triclinic C₂₄H₃₀N₈O₆S₂ in P1̄ | r²SCAN+rVV10 | E_f: -0.24 eV atom⁻¹
monoclinic La₂Ag₂Ga in C2/m | DFT (r2SCAN) | E_f: -0.39 eV atom⁻¹
orthorhombic Zr₅FeZn₂ in Pbam | DFT (r2SCAN) | E_f: -0.11 eV atom⁻¹
BaSrCeBiO6 in P-1 | DFT (r2SCAN) | E_f: -2.69 eV atom⁻¹
Os2Al3 in I4/mmm | DFT (r2SCAN) | E_f: -0.56 eV atom⁻¹
tetragonal FrPbI₂Br in P4/mmm | r²SCAN+rVV10 | E_f: -1.23 eV atom⁻¹
tetragonal Ca₂Au₃InGe₄ in P4̄m2 | DFT (r2SCAN) | E_f: -0.43 eV atom⁻¹
monoclinic SrCuPuSe₄ in P2₁/m | DFT (r2SCAN) | E_f: -1.43 eV atom⁻¹
SrScGe in P4/nmm | DFT (r2SCAN) | E_f: -0.71 eV atom⁻¹
orthorhombic YZnInSe₃ in Pnma | r²SCAN+rVV10 | E_f: -1.24 eV atom⁻¹
BaAg2ZnF8 in P-1 | DFT (r2SCAN) | E_f: -2.31 eV atom⁻¹
triclinic FrAg₃F₆ in P1 | DFT (r2SCAN) | E_f: -1.61 eV atom⁻¹
UCrGa2 in P21/m | DFT (r2SCAN) | E_f: -0.19 eV atom⁻¹
MnNiRh6 in P4/mmm | DFT (r2SCAN) | E_f: -0.09 eV atom⁻¹
Sc4GaTe3 in P2/c | DFT (r2SCAN) | E_f: -1.17 eV atom⁻¹
Eu₂Ti₂O₇ pyrochlore | DFT (r2SCAN) | E_f: -3.34 eV atom⁻¹; vs expt.: formation enthalpy = -3647 kJ/mol, or -3.436 eV/atom (powder, 298.15 K, oxide melt solution calorimetry)
orthorhombic GdRuC₂ in Cmcm | DFT (r2SCAN) | E_f: -0.27 eV atom⁻¹
monoclinic C₁₃H₁₀N₄S in C2/c | r²SCAN+rVV10 | E_f: 0.13 eV atom⁻¹
tetragonal Pd₂TiGe in I4/mmm | DFT (r2SCAN) | E_f: -0.59 eV atom⁻¹
monoclinic Pd₈AuAl₂ in C2/m | DFT (r2SCAN) | E_f: -0.50 eV atom⁻¹
triclinic Li₆CuB₄O₁₀ in P1̄ | r²SCAN+U | E_f: -2.40 eV atom⁻¹
tetragonal AgPuSe₂ in P4̄2₁m | r²SCAN+rVV10 | E_f: -1.24 eV atom⁻¹
triclinic C₅H₁₆Cl₂MgO₉P₂ in P1̄ | r²SCAN+rVV10 | E_f: -0.99 eV atom⁻¹
CsNaPuF6 in P-31c | r²SCAN+U | E_f: -3.49 eV atom⁻¹